orthorhombic CsBaBr3 (#62), at the lattice parameters of CsPbBr3 | PBEsol (remark: without LO-TO splitting) | highest phonon wavenumber at q = 0 (without LO–TO splitting) 163 cm⁻¹
tetragonal BaZnGa2Al (#119), +2% strain applied along the [001] axis | r2SCAN (remark: without LO-TO splitting) | highest phonon wavenumber at q = 0 (without LO–TO splitting) 253 cm⁻¹
L12 Ni3In, +2.4% axial strain along [001] at fixed cross-section | r2SCAN (remark: without LO-TO splitting) | highest phonon wavenumber at q = 0 (without LO–TO splitting) 245 cm⁻¹
cubic ZrPtIn (#216) | LDA (remark: without LO-TO splitting) | highest phonon wavenumber at q = 0 (without LO–TO splitting) 182 cm⁻¹
NbWMo2 (F-43m) | PET-OMAD-S (machine-learned potential) (remark: without LO-TO splitting) | highest phonon wavenumber at q = 0 (without LO–TO splitting) 236 cm⁻¹
Sc2ZrPdPt2 (C2/c) | SevenNet-0 (machine-learned potential) (remark: without LO-TO splitting) | highest phonon wavenumber at q = 0 (without LO–TO splitting) 192 cm⁻¹
tetragonal LiMgLaPd2 (#119), -0.8% strain applied along the [100] axis | PBEsol (remark: without LO-TO splitting) | highest phonon wavenumber at q = 0 (without LO–TO splitting) 392 cm⁻¹
tetragonal TaCoGe (#129), +1.5% strain applied along the [001] axis | r2SCAN (remark: without LO-TO splitting) | highest phonon wavenumber at q = 0 (without LO–TO splitting) 325 cm⁻¹
NiSn (P63/mmc), +0.75% uniaxial strain along [0001] | PET-MAD-S 1.6 (machine-learned potential) (remark: without LO-TO splitting) | highest phonon wavenumber at q = 0 (without LO–TO splitting) 252 cm⁻¹
thortveitite-type In2Si2O7 | HSE06 (remark: without LO-TO splitting) | highest phonon wavenumber at q = 0 (without LO–TO splitting) 1157 cm⁻¹; vs observed: highest zone-centre phonon 1175 cm⁻¹ (infrared spectroscopy)
orthorhombic CaBiN (#59) | PET-OMAD-S (machine-learned potential) (remark: without LO-TO splitting) | highest phonon wavenumber at q = 0 (without LO–TO splitting) 530 cm⁻¹
orthorhombic Ru2PtAl3 (#65), at a pressure of 4.5 GPa | r2SCAN (remark: without LO-TO splitting) | highest phonon wavenumber at q = 0 (without LO–TO splitting) 365 cm⁻¹
tetragonal WMoRu2 (#123) | LDA (remark: without LO-TO splitting) | highest phonon wavenumber at q = 0 (without LO–TO splitting) 221 cm⁻¹
corundum V2O3 (R-3c) | MACE-MPA-0 (machine-learned potential) (remark: doubtful: it relaxed to a cell whose proportions differ from the given one's by over 8%; without LO-TO splitting) | highest phonon wavenumber at q = 0 (without LO–TO splitting) 643 cm⁻¹
monoclinic K2Cd2SSe2 (#12) | PET-OMAD-S (machine-learned potential) (remark: without LO-TO splitting) | highest phonon wavenumber at q = 0 (without LO–TO splitting) 335 cm⁻¹
tetragonal SiGe7 (#115), -1% strain applied along the [110] axis | GFN1-xTB (tight binding) (remark: without LO-TO splitting) | highest phonon wavenumber at q = 0 (without LO–TO splitting) 313 cm⁻¹
tetragonal Cr2Mn3Al (#123), under biaxial strain of +1.5% in the (001) plane | MACE-MPA-0 (machine-learned potential) (remark: without LO-TO splitting) | highest phonon wavenumber at q = 0 (without LO–TO splitting) 266 cm⁻¹
rhombohedral Ba4N2HBr (#166) | r2SCAN (remark: without LO-TO splitting) | highest phonon wavenumber at q = 0 (without LO–TO splitting) 727 cm⁻¹
rhombohedral ZrV2C2 (#166) | HSE06 (remark: without LO-TO splitting) | highest phonon wavenumber at q = 0 (without LO–TO splitting) 643 cm⁻¹
trigonal Co5Pd (#164), at a pressure of 10 GPa | r2SCAN (remark: without LO-TO splitting) | highest phonon wavenumber at q = 0 (without LO–TO splitting) 304 cm⁻¹
monoclinic ZrReS4 (#8) | HSE06+D3(BJ) (remark: without LO-TO splitting) | highest phonon wavenumber at q = 0 (without LO–TO splitting) 418 cm⁻¹
TaAl2 (P6222), at 10 GPa | HSE06 (remark: without LO-TO splitting) | highest phonon wavenumber at q = 0 (without LO–TO splitting) 391 cm⁻¹
tetragonal Ru3Pt2Ni (#123), (100) biaxial strain, ε∥ = +1.5%, ε⊥ = 0 | PBEsol (remark: without LO-TO splitting) | highest phonon wavenumber at q = 0 (without LO–TO splitting) 230 cm⁻¹
trigonal CsZnBiBr6 (#149) | SevenNet-0 (machine-learned potential) (remark: without LO-TO splitting) | highest phonon wavenumber at q = 0 (without LO–TO splitting) 146 cm⁻¹
cristobalite-type BAsO4, (110) biaxial strain, ε∥ = +2.4%, ε⊥ = 0 | r2SCAN (remark: without LO-TO splitting) | highest phonon wavenumber at q = 0 (without LO–TO splitting) 982 cm⁻¹
Ta2Nb2CN (P3m1), -1% biaxial strain in the (0001) plane | PBEsol (remark: without LO-TO splitting) | highest phonon wavenumber at q = 0 (without LO–TO splitting) 664 cm⁻¹
SiGe3O8 (P-4), +2.4% biaxial strain in the (001) plane | MACE-MPA-0 (machine-learned potential) (remark: without LO-TO splitting) | highest phonon wavenumber at q = 0 (without LO–TO splitting) 985 cm⁻¹
orthorhombic CaPtPb2O6 (#65), at a pressure of 7.5 GPa | HSE06 (remark: without LO-TO splitting) | highest phonon wavenumber at q = 0 (without LO–TO splitting) 702 cm⁻¹
RbCdP (P63/mmc) | PBEsol+D3(BJ) (remark: without LO-TO splitting) | highest phonon wavenumber at q = 0 (without LO–TO splitting) 290 cm⁻¹
trigonal TlMgGaCl6 (#149), at the lattice parameters of TlMgInCl6 | PBEsol (remark: without LO-TO splitting) | highest phonon wavenumber at q = 0 (without LO–TO splitting) 282 cm⁻¹
orthorhombic HfGe2TiO8 (#35) | PET-OMAD-S (machine-learned potential) (remark: without LO-TO splitting) | highest phonon wavenumber at q = 0 (without LO–TO splitting) 798 cm⁻¹
monoclinic Ba2LaZrO6 (#12) | MACE-MPA-0 (machine-learned potential) (remark: without LO-TO splitting) | highest phonon wavenumber at q = 0 (without LO–TO splitting) 626 cm⁻¹